First-principles data

Q: What does HSE06+D3 give for AsS$_{3}$F in Pc?
A: The volume per atom is 25.4 A^3/atom.

Task: estimate the LDA result for C5H12Cl2N4OZn in P-1 (at 3 GPa).
Answer: volume per atom 8.4 A^3/atom
When C5H12Cl2N4OZn (P-1) at ambient pressure is measured, the volume is 11.14 Å³/atom (100 K, diffraction).